Computed values

[HSE06] rhombohedral Al3AsIn2Sb4 (space group #160): lowest optical phonon at the zone centre (negative if imaginary) = 30.82 cm⁻¹
[MACE-MPA-0 (machine-learned potential)] tetragonal Al4Co5Ge (space group #123), uniaxial strain ∥ [001]: +1%, transverse dimensions constant (remark: without LO-TO splitting): top optical phonon = 361 cm⁻¹
[r2SCAN] Sc6TeS12 (space group R-3): volume = 21 Å³ per atom
[MS-PBEl] Ga (space group R-3m), at 3 GPa: volume = 21 Å³ per atom [expt.: Ga (Cmcm) at ambient pressure: volume = 18.68 Å³/atom (257 K, diffraction)]
[HISS] orthorhombic Cu2O6SiSn (space group #25) (remark: not the ground state): theoretical band gap = 3.7 eV
[HSE06] L10 NiFe (space group P4/mmm) (remark: doubtful: it relaxed to a cell whose proportions differ from the given one's by over 8%): net moment = 2.1 μB per atom [expt.: Fe0.5Ni0.5 (alloy, Fm-3m): saturation moment per atom = 1.69 μB (experimental value quoted from Swartzendruber et al.)]
[PBEsol] tetragonal BaCs2H4 (space group #139): elastic constant C13 = 5.44 GPa, elastic constant C33 = 27.31 GPa, elastic constant C44 = 4.05 GPa, Poisson's ratio (Hill average) = 0.283, longitudinal speed of sound in a polycrystal = 2.572 km/s, transverse speed of sound in a polycrystal = 1.414 km/s
[HSEsol+SOC] TaNbPt2Pd8 (space group C2/m), +3% uniaxial strain along [100]: density of states within about 0.4 eV of the Fermi level = 0.421 states/eV per atom
[HSE06] rhombohedral NbO3Tl (space group #160): theoretical band gap = 2.4 eV
[PET-OMat-S (machine-learned potential)] BaMgAu2 (space group R-3m): lowest optical phonon at the zone centre (negative if imaginary) = 64.87 cm⁻¹
[PBEsol] orthorhombic Au3Pd (space group #69): volume = 16 Å³ per atom
[LDA] trigonal AlF9Sc2 (space group #164), ε_biax = -2.4% in the (0001) plane, all other strains zero: energy relative to the unstrained cell = 13.43 meV/atom, mean in-plane stress, positive in tension = -6.590 GPa
[TPSS] orthorhombic CsF7GaLu (space group #38): theoretical smallest direct gap = 4.765 eV
[LDA] cubic CaCoH6Li (space group #216), ε_biax = +2% in the (110) plane, all other strains zero: theoretical band gap = 1.8 eV
[r2SCAN+rVV10] fluorite-type Al2Pt (space group #225): volume = 17 Å³ per atom [expt.: volume = 17.20 Å³/atom (diffraction)]
[MACE-MPA-0 (machine-learned potential)] orthorhombic Cd3S2Se (space group #71): energy of formation = -0.5 eV per atom
[optB88-vdW] monoclinic As3HfHgLa (space group #11): density of states within about 0.4 eV of the Fermi level = 0.258 states/eV per atom
[PET-OMAD-S+D3(BJ) (machine-learned potential)] rhombohedral Cl2SSr2 (space group #166): bulk modulus = 28 GPa
[PBEsol] GaAl2BN4 (space group R3m): mean electron mass = 0.40 electron masses
[B3PW91] hexagonal CsS4TlY2 (space group #187): volume = 28 Å³ per atom
[HSE06] tetragonal O2SbSm2 (space group #139): volume = 21 Å³ per atom
[PBEsol] tetragonal Na3O4V (space group #121): volume = 15 Å³ per atom
[PBEsol] cubic C2InSnY6 (space group #225): energy of formation = -0.7 eV per atom
[r2SCAN] cubic BeO (space group #223): lattice constant a = 4.649 Å, density = 2.480 g/cm³, mean distance to the nearest neighbour = 1.644 Å [expt.: BeO (P63mc): density = 3 g/cm³ (fiber)]